Task: estimate the AM05 result for thortveitite-type indium digermanate (space group C2/m).
Answer: computed band gap 2.1 eV
Measurements on it find a band gap of 4.43 eV.

Task: estimate the AM05 result for Cu5SeZn (space group P4/mmm).
Answer: computed band gap 0.0 eV

Task: estimate the vdW-DF-cx result for C2SiTi (space group P63mc) ((10-10) plane strained biaxially by -1.5%).
Answer: computed band gap 1.0 eV

Task: estimate the hybrid DFT (HSE06) result for hcp Ru (space group P63/mmc) (+1.5% uniaxial strain along [0001]).
Answer: computed band gap 0.0 eV
In experiments on unstrained Ru (P63/mmc), the band gap is 0 eV (a metal, no gap).